How well do first-principles methods describe BaFe2S3 (Cmcm)?

Band gap: calculated: DFT-r2SCAN 0.00 eV; DFT-PBEsol 0.00 eV; DFT-HSE06 2.11 eV; SCAN 0.00 eV; PW91 0.00 eV; DFT (LDA) 0.00 eV; DFT-PBE 0.00 eV; r2SCAN+rVV10 0.94 eV; AM05 0.00 eV | lab: 0.16 eV (Arrhenius fit of resistivity)
Volume: calculated: DFT-PBE 20.14 Å³/atom; MACE-MPA-0 (machine-learned potential) 20.44 Å³/atom; r2SCAN+rVV10 21.88 Å³/atom; CHGNet 0.3.0 (machine-learned potential) 20.87 Å³/atom; DFT-r2SCAN 22.57 Å³/atom; PET-MAD-S 1.6 (machine-learned potential) 19.85 Å³/atom; SevenNet-0 (machine-learned potential) 20.13 Å³/atom; PET-OMat-S (machine-learned potential) 21.02 Å³/atom; DFT-PBEsol 18.98 Å³/atom; SevenNet-l3i5 (machine-learned potential) 20.25 Å³/atom | lab: 21.70 Å³/atom (diffraction)